Calculated properties

Compound	Symmetry	Case	Theory	Remark	Result	measured
CuPt-ordered In2PAs	-	V(P)⁰, supercell size: 28 atoms	DFT (LDA)	-	calculated widest gap near the Fermi level 0.497 eV; calculated gap between filled and empty levels 0.000 eV	-
Td-WTe2	-	-	r2SCAN+D3(BJ)	-	lattice constant a 3.503 Å; lattice constant b 6.273 Å; lattice constant c 14.24 Å; density 9.323 g/cm³; mean distance to the nearest neighbour 2.743 Å; mean spacing of the layers 7.119 Å	a = 6.282, b = 3.496 Å (orthorhombic Td, (literature setting, quoted experimental lattice constant, on the paper's own axes), density = 9.43 g/cm³
cubic RuCoAl2	Fm-3m, cubic	-	rev-vdW-DF2	-	density of states within about 0.4 eV of the Fermi level 0.635 states/eV per atom	-
Ni	-	Mn(Ni), substituted fraction x = 1/27	DFT-PBE	-	lattice constant a 3.526 Å; mean distance from the doped site to its 12 nearest neighbours 2.495 Å; change in volume per atom 0.621 %	-
tetragonal CoNiSi4	P4/mmm, tetragonal	(101) surface, 12.4 Å thin film	MACE-MPA-0 (machine-learned potential)	-	surface energy 1.3 J/m2	-
hexagonal Na2Sr2CS	P-6, hexagonal	C(i)⁰, supercell size: 36 atoms	DFT-PBEsol	-	largest shift of a host atom 0.343 Å	-
orthorhombic TiMoP2	Imm2, orthorhombic	(010) surface, 8.2 Å thin film	SevenNet-l3i5 (machine-learned potential)	-	surface energy 2.0 J/m2	-
trigonal GeSi2	P3m1, trigonal	(11-20) surface, slab thickness 3.9 Å, H-passivated	DFT-HSE06	-	ionization potential 5.5 eV	-
β-ZrSi	Cmcm, orthorhombic	(010) surface, 19.9 Å thin film	DFT-PBEsol	-	work function 3.3 eV	-
tetragonal SnWO4	I41md, tetragonal	-	optB86b-vdW	-	density of states within about 0.4 eV of the Fermi level 0.504 states/eV per atom	-
cubic IrO2	Pa-3, cubic	(110) surface, 8.6 Å thin film	DFT-r2SCAN	-	density of states within about 0.2 eV of the Fermi level 0.648 states/eV per atom	-
orthorhombic CdZn4SSe4	Imm2, orthorhombic	-	DFT-PBE	-	volume 24 Å³/atom	-
CsCl-type KBr	-	H(i)⁰, supercell size: 32 atoms	DFT (LDA)	doubtful	calculated widest gap near the Fermi level 1.398 eV	undoped KBr (NaCl structure, Fm-3m): band gap = 7.5 eV (approximate value)
Ga6Se3Te2S	-	2D slab	MACE-MPA-0+D3(BJ) (machine-learned potential)	doubtful: the cell and its end members may not have kept one structure	energy of mixing from Ga2SeS and Ga2SeTe as such sheets -6.287 meV/atom	-
NaCl	-	(110) film, about 8 Å thick, with Li for the outermost Na	DFT-PBE	-	mean distance to the nearest neighbour 2.529 Å; height between the outermost atoms 5.783 Å; distance from a replaced site to the nearest atom of the rest of the film 2.421 Å	-
Sc4In2GaAlN8	Cm	-	WC	doubtful	electron effective mass 0.41 m_e	-
monoclinic Li2Nb2N3F3	C2, monoclinic	-	DFT-PBEsol	-	lattice constant a 9.282 Å; lattice constant b 5.327 Å; lattice constant c 5.671 Å; density 4.264 g/cm³; mean distance to the nearest neighbour 1.894 Å; β of the conventional cell 123.9 °	-
Nb2ZrSnO8	I-42m	-	DFT-PBEsol	-	formation energy -2.5 eV/atom	-
La4BiSb	I4mm	-	DFT-PBE	-	density of states within about 0.2 eV of the Fermi level 1.405 states/eV per atom; shear modulus (Hill average) 27.65 GPa; Young's modulus (Hill average) 69.85 GPa; elastic constant C11 76.43 GPa; elastic constant C12 31.56 GPa; elastic constant C13 32.12 GPa	-
tetragonal CsKRb2I2Br2	I-4m2, tetragonal	-	DFT-PBE	-	density 3.182 g/cm³; mean distance to the nearest neighbour 3.563 Å; lattice constant a 7.392 Å; lattice constant c 14.45 Å; mean distance from Rb to its 6 nearest neighbours 3.669 Å; mean distance from K to its 6 nearest neighbours 3.638 Å	-
monoclinic NiAgCu2	P21/m, monoclinic	Li(Cu) (next to 9 Cu and 3 Ni), Li doping level: 6.25%	DFT-r2SCAN	-	density of states within about 0.4 eV of the Fermi level 0.561 states/eV per atom	-
Rb2Pd3Se4	Fddd	(010) surface, 5.7 Å film	DFT-PBE	-	work function 3.5 eV	-
cubic Mg4SnSiO8	F-43m, cubic	-	DFT-PBEsol	-	electron effective mass 0.33 m_e	-
tetragonal Ag2Cu2Al	I4mm, tetragonal	-	DFT-PBEsol	-	elastic constant C33 139.8 GPa; elastic constant C44 75.15 GPa; Poisson's ratio (Hill average) 0.366; longitudinal speed of sound in a polycrystal 4.554 km/s; transverse speed of sound in a polycrystal 2.095 km/s; elastic Debye temperature 290.7 K	-
trigonal Ga2TeSe	P3m1, trigonal	2D slab, 2-layer-thick film	r2SCAN+D3(BJ)	doubtful	electron affinity 4.4 eV	-
monoclinic PtPdTe4	P21/c, monoclinic	(001) surface, 9.8 Å thin film	PET-OMAD-S (machine-learned potential)	-	surface energy 0.3 J/m2	-
rhombohedral Hf2CO	R-3m, rhombohedral	N(O), N doping level: 14.3%	DFT-PBE	-	density of states within about 0.4 eV of the Fermi level 0.271 states/eV per atom	-
monoclinic V3Al3BiSb2	C2, monoclinic	-	PET-OMat-S (machine-learned potential)	-	volume 17 Å³/atom	-
Au	-	V(Au)⁰, vs. pure elements, 27 atoms/cell	SevenNet-l3i5 (machine-learned potential)	-	formation energy 0.4 eV	Au (Fm-3m): vacancy formation energy = 0.95 eV (best value from quenching and positron annihilation)
orthorhombic TiW2	Fmmm, orthorhombic	(100) surface, 4.7 Å thin film	DFT-PBE	-	density of states within about 0.2 eV of the Fermi level 1.061 states/eV per atom	-
hexagonal ZnSnN2	P-6m2, hexagonal	Zn(Sn)⁰, supercell size: 32 atoms	DFT-PBEsol	-	mean outward shift of the defect site's first shell of neighbours 0.031 Å; largest shift of a host atom 0.145 Å	-
CuPt-ordered GaAlAs2	-	(11-20) surface, 6.1 Å thin film	PBE+D3(BJ)	doubtful: it includes the strain energy of another functional's geometry	surface energy 0.9 J/m2	-